Lattice constant a: theory against experiment

YbHg3 (P63/mmc): calculated: r2SCAN 6.602 Å | measured: 6.596 Å (Ni3Sn type)
Gd10RuAl3 (P63/mmc): calculated: PBE+U 9.688 Å | measured: 9.59 Å (X-ray diffraction)
ThB12 (Fm-3m): calculated: r2SCAN 7.598 Å | measured: 7.612 Å (fcc)
SmZn5 (P6/mmm): calculated: PBEsol 5.3 Å | measured: 5.357 Å (diffraction)
Rb2PtI6 (Fm-3m): calculated: PBEsol 11.14 Å; r2SCAN 11.38 Å; PBE 11.54 Å | measured: 11.217 Å (diffraction)
vacancy-ordered double perovskite Cs2PtCl6 (Fm-3m): calculated: PBEsol 10.2 Å; r2SCAN 10.32 Å | measured: 10.215 Å (cubic); 10.19 Å (cubic, powder X-ray diffraction); 10.2 Å (K2PtCl6 type)
rock-salt NpSe: calculated: PBEsol 5.689 Å | measured: 5.805 Å (NaCl type, 298 K); 5.804 Å (300 K)
Ta5Ge3 (P63/mcm): calculated: PBEsol 7.571 Å | measured: 7.58 Å (D8_8); 7.581 Å (D8_8)
NdNi2B2C (I4/mmm): calculated: PBEsol 3.588 Å | measured: 3.678 Å (298 K)
SiI4 (Pa-3): calculated: r2SCAN 12.3 Å; PBEsol 11.92 Å; LDA 11.45 Å | measured: 11.9 Å (cubic, DI_1 type, single crystal); 11.98 Å (diffraction)
Y5Sn3 (P63/mcm): calculated: LDA 8.78 Å; r2SCAN 8.957 Å; HSE06 8.941 Å | measured: 8.902 Å (hexagonal, hP16)
TiCrP (P-62m): calculated: PBE 6.405 Å; PBEsol 6.344 Å; r2SCAN 6.378 Å | measured: 6.4 Å (diffraction)
LiNbWO6 (P-421m): calculated: HSE06 4.677 Å; r2SCAN 4.688 Å; PBEsol 4.685 Å | measured: 4.682 Å (diffraction)
PdF2 (Pa-3): calculated: r2SCAN 5.29 Å; PBEsol 5.27 Å | measured: 5.322 Å (high-pressure cubic)
murdochite-type Mg6MnO8: calculated: r2SCAN 8.363 Å; PBE 8.457 Å; HSE06 8.359 Å | measured: 8.38 Å (ordered defect NaCl superlattice, cubic); 8.381 Å (ordered defect rock salt, cubic); 8.382 Å (powder)
SrZnF4 (I41/a): calculated: PBEsol 5.431 Å; r2SCAN 5.452 Å; HSE06 5.493 Å | measured: 5.44 Å (scheelite); 5.448 Å (diffraction)